| crystal | space group | system | method | remark | result | experiment |
|---|---|---|---|---|---|---|
| ordered Sn0.5Ge0.5CrTe3 | - | sheet | DFT (PBEsol) | doubtful: the cell and its end members may not have kept one structure | energy of mixing from GeCrTe3 and SnCrTe3 as such sheets 3.726 meV/atom | - |
| (010)-oriented marcasite-type ruthenium diantimonide surface | - | 16.7 Å film | DFT (PBEsol) | - | mean distance to the nearest neighbour 2.591 Å; distance between the film's outermost nuclei 15.32 Å; shortest distance between two atoms 2.496 Å | - |
| ordered TiSe0.5S0.5 | Imm2, orthorhombic | - | PET-OMAD-S (machine-learned potential) | - | energy of formation -1.4 eV per atom | - |
| D022 hafnium trialuminide | - | In_Al (site 1 of 2), 1 in 27 | DFT (PBE) | - | lattice constant a 3.961 Å; lattice constant c 8.954 Å; mean distance from the doped site to its 12 nearest neighbours 2.968 Å; change in volume per atom 1.229 % | - |
| epsilon-Ag3Sn | - | Cd_Ag (site 2 of 2), 1 in 24 | DFT (PBE) | doubtful | substitution energy 0.1 eV | - |
| (11-20)-oriented VTaC2 surface | R-3m, rhombohedral | 4.6 Å film | DFT (PBE) | - | work function 4.2 eV | - |
| ordered In0.5Al0.5Sb | P-4m2, tetragonal | Ge_Sb, 1 in 16 | r2SCAN meta-GGA | - | substitution energy 0.9 eV | - |
| tetragonal tungsten(VI) oxide | P4/ncc, tetragonal | - | DFT (PBEsol) | - | lattice constant a 5.272 Å; lattice constant c 7.832 Å; density 7.074 g/cm³; mean distance to the nearest neighbour 1.837 Å; shortest distance between two atoms 1.772 Å | a = 5.288, c = 7.863 Å (diffraction); WO3 (monoclinic, P21/c): density 7.2 g/cm³ |
| PtNiSi2 | Pmc21 | (010) surface, 11.7 Å film | DFT-LDA | - | work function 4.9 eV | - |
| NbW2S4Se2 | Cm, monoclinic | - | optB88-vdW | - | density of states within about 0.4 eV of the Fermi level 0.319 states/eV per atom | - |
| (100)-oriented ordered Zr0.5Ti0.5O2 surface | C2/m, monoclinic | 10.3 Å film | DFT (PBE) | - | surface energy 1.1 J/m² | - |
| Ba2Sr2HfNbTi2O12 | P-4m2, tetragonal | - | DFT (PBE) | doubtful: it includes the strain energy of another functional's geometry | energy of formation -3.2 eV per atom | - |